DFT results

compound; symmetry; case; theory; result; experiment
B2 TiCo; #221; -; HSE06; "C33 272 GPa; C44 116 GPa; C66 116 GPa"; C44 68 GPa (rectangular parallelepiped resonance)
spinel CdCr2Se4; -; -; PBE; lattice parameter a 10.863 angstrom; a = 10.74 Å (cubic spinel, 300 K, X-ray diffraction)
Ca2Fe2O5; #62; -; HSE06; theoretical E_gap 3.29 eV; -
FeAl2O4; Fd-3m; -; revPBE; local spin moment on Fe 3.19 μ_B; -
rock-salt NaF; Fm-3m; -; PBEsol; heat of formation -2.70 eV/atom; formation enthalpy -576.5 kJ/mol (rocksalt, 298 K)
inverse spinel NiFe2O4; #74; -; PBE; "lattice parameter a 5.892 angstrom; lattice parameter c 8.287 angstrom"; -
sillenite Bi12TiO20; -; -; LDA; "shear modulus of a randomly oriented polycrystal 36.6 GPa; polycrystalline Young's modulus E 93.3 GPa; ν_iso 0.274; C11 140 GPa; C12 32.9 GPa; C13 32.9 GPa"; C11 125 GPa (295 K), C12 26 GPa (295 K, piezoelectric resonance)
Rh2Si; #62; -; vdW-DF2; volume 14.7 Å³/atom; -
delta-YH2; Fm-3m; -; r²SCAN+D4; heat of formation -0.85 eV/atom; formation enthalpy -226 kJ/mol (from hydrogen-saturated metal and H2 gas, van't Hoff plot)
Co2MnGe; #225; -; rev-vdW-DF2; lattice parameter a 5.696 angstrom; a = 5.749 Å
bismuthinite (Bi2S3); #62; -; optB88-vdW; "shear modulus of a randomly oriented polycrystal 17.0 GPa; polycrystalline Young's modulus E 44.0 GPa; ν_iso 0.291; C11 41.6 GPa; C12 22.7 GPa; C13 19.9 GPa"; Young's modulus 41.5 GPa
Cr23C6; #225; -; PBEsol; heat of formation -0.14 eV/atom; formation enthalpy -87.2 kcal/mol (298 K)
fluorite-type SrCl2; Fm-3m; -; r²SCAN+rVV10; lattice parameter a 6.950 angstrom; a = 6.99 Å (CaF2 type)
Ba2GdInTe5; Cmc21; -; vdW-DF-cx; "lattice parameter a 4.543 angstrom; unit cell dimension b 20.008 angstrom; lattice parameter c 13.975 angstrom"; a = 4.501 Å (153 K, X-ray diffraction, on the paper's own axes)
trigonal Se; #154; -; r²SCANh; high-frequency dielectric constant 6.80; electronic permittivity 13.3 (along c, 298 K, crystalline)
normal spinel MgAl2O4; -; at the r²SCAN equilibrium geometry; HSE06; theoretical E_gap 7.17 eV; -